Computed values

DFT-PBEsol run on delta′-NbN, pressurized to 10 GPa (remark: without LO-TO splitting) finished: highest optical phonon frequency at Γ = 690 cm-1
DFT-PBEsol run on AgFr2AsCl6 (#225), under biaxial strain of -2.4% in the (001) plane finished: ε(0) = 15.5
PET-MAD-S 1.6 (machine-learned potential) run on Cu3VS2Te2 (Cmm2) finished: B_0 = 42 GPa
optB88-vdW run on rock-salt NbC, +1.5% axial strain in the [111] direction finished: mean atomic volume = 11.5 A^3/atom [measured: unstrained NbC (Fm-3m): volume = 11.16 Å³/atom (diffraction)]
SevenNet-l3i5 (machine-learned potential) run on Mo4WNb (#35) finished: B_0 = 255 GPa
LAK run on Al3PtRh2 (#123) finished: calculated energy gap = 0.00 eV
DFT-PBEsol run on Zn2Pt4YCa (#187) finished: C33 = 127.6 GPa, C44 = 42.24 GPa, VRH Poisson's ratio = 0.321, longitudinal wave speed c_L in a polycrystal = 3.680 km s⁻¹, isotropic aggregate V_S = 1.889 km s⁻¹, Debye temperature (elastic) = 239.0 K
DFT-r2SCAN run on NbCsNa2O4 (#121), under biaxial strain of -2% in the (001) plane finished: strain perpendicular to the (001) plane = 2.200 %